zirconium molybdenum tin sulfide ZrMo2SnS8 in P2/m, at 4 GPa
functional: DFT-HSE06
near-Fermi-level density of states (DOS, window half-width ≈ 0.4 eV): 0.177 states/eV per atom

CsRbBr2I4 in R-3m
functional: PET-MAD-S 1.6 (machine-learned potential)
stiffness matrix element C11: 14.69 GPa
stiffness matrix element C12: 7.84 GPa
stiffness matrix element C13: -1.42 GPa
stiffness matrix element C33: 30.05 GPa
stiffness matrix element C44: 0.87 GPa

palladium nickel boride PdNi2B in Cmcm
functional: MACE-MPA-0 (machine-learned potential)
E_form: -0.2 eV per atom

titanium platinum phosphide TiPt5P in P4/mmm, +1% biaxial strain in the (001) plane
functional: MS2
near-Fermi-level density of states (DOS, window half-width ≈ 0.2 eV): 0.599 states/eV per atom

sodium calcium lutetium hydride NaCaLuH6 in P-6, -0.8% biaxial strain in the (11-20) plane
functional: r2SCAN+rVV10
calculated smallest direct gap: 4.059 eV

AlAsS2 in P2/c, at 3 GPa
functional: DFT (LDA)
near-Fermi-level density of states (DOS, window half-width ≈ 0.2 eV): 0.160 states/eV per atom

GeTiO3 in Amm2
functional: DFT-r2SCAN
average volume per atom: 12 Å3/atom

Ba2MgSO6 in Fm-3m
functional: DFT-PBEsol
remark: doubtful
orientationally averaged effective hole mass (harmonic average): 1.567 m0

intermetallic Pt4Ni in I4/mmm
functional: DFT-r2SCAN
remark: doubtful
net magnetization: 0.5 μB/atom

Ge3Si4C3 in Cm, +1% biaxial strain in the (100) plane
functional: DFT-r2SCAN
calculated electronic band gap: 0.0 eV

intermetallic Fe2Pd9Bi in I4/mmm, I4/mmm order with 67% unlike pairs
functional: SevenNet-l3i5 (machine-learned potential)
remark: not the ground state
bulk modulus: 180 GPa

vanadium aluminum carbide MAX phase in P63/mmc
functional: DFT-PBEsol
E_form: -0.6 eV per atom
measured: formation enthalpy -188 kJ/mol (give or take 0.037, at 298 K, from a reaction's equilibrium temperature)

intermetallic LaIrPd in Imma
functional: vdW-DF
near-Fermi-level density of states (DOS, window half-width ≈ 0.2 eV): 0.625 states/eV per atom

In4Te2SeS in R3m
functional: r2SCAN+rVV10
average volume per atom: 32 Å3/atom

AgGaSe2 (silver gallium selenide) in P42/m
functional: PET-OMat-S (machine-learned potential)
average volume per atom: 34 Å3/atom
measured: AgGaSe2 (I-42d): volume 24.26 Å³/atom (diffraction)

In2Se (indium(I) selenide) in P-3m1
functional: r2SCAN+rVV10
remark: doubtful
⟨v_F⟩: 8.031 10⁵ m/s

C2H3N (acetonitrile) in P21/c, at 1.5 GPa
functional: DD-r2SCANH
calculated electronic band gap: 10.3 eV

Nb2WReS8 in Amm2
functional: rVV10
average volume per atom: 19 Å3/atom

palladium chromium selenide PdCrSe4 in P2/m, spins ferromagnetic
functional: r2SCAN+rVV10
remark: doubtful: it includes the strain energy of another functional's geometry
E_form: -0.5 eV per atom

MgZnNa4Si2Se8 in Amm2, at 1 GPa
functional: DFT-r2SCAN
remark: doubtful
orientationally averaged effective hole mass (harmonic average): 1.034 m0

SrMgLi2Ga2 in P-3m1
functional: PET-OMat-S (machine-learned potential)
bulk modulus: 30 GPa

SrNbPS2 in P4/mmm
functional: PBEsol+DMFT
largest screened d-shell local moment in the paramagnetic phase: 0.072 μ_B
largest instantaneous d-shell moment m_inst: 1.692 μ_B
mass enhancement m*/m: 1.036

lead cadmium selenide PbCdSe2 in P63mc
functional: GLLB-SC
calculated smallest direct gap: 2.312 eV

Cd3Hg2Se4Te in Imm2
functional: DFT-r2SCAN
E_form: -0.5 eV per atom

lead tin telluride PbSn4Te5 in I4/m
functional: DFT-PBEsol
average volume per atom: 32 Å3/atom

CsCl-type uranium arsenide
functional: DFT-r2SCAN
E_form: -1.0 eV per atom
measured: UAs (Fm-3m): formation enthalpy -234.3 kJ/mol (298.15 K, National Bureau of Standards selected thermochemical value)

intermetallic CuAuSn6 in R-3
functional: SevenNet-0 (machine-learned potential)
average volume per atom: 25 Å3/atom

Hf2IrPtCu2Al2 in P-4m2
functional: DFT-PBEsol
calculated electronic band gap: 0.0 eV

sodium aluminum arsenide NaAlAs in C2/m
functional: PET-MAD-S 1.6 (machine-learned potential)
E_form: -0.5 eV per atom

SrNiPb2 in Cmcm
functional: DFT-r2SCAN
a: 4.789 Å
b-axis length: 18.71 Å
c: 4.765 Å
volumetric mass density: 8.722 g/cm^3
average distance from each atom to its closest neighbor: 2.822 Å
smallest first-neighbour distance of strontium: 3.545 Å

yttrium rhodium carbide YRhC in P42/mmc
functional: WC
near-Fermi-level density of states (DOS, window half-width ≈ 0.2 eV): 0.503 states/eV per atom

Be2Si2P3Bi in C2
functional: PET-OMAD-S (machine-learned potential)
lowest optical phonon frequency at Γ (imaginary shown as negative): 106.6 cm^-1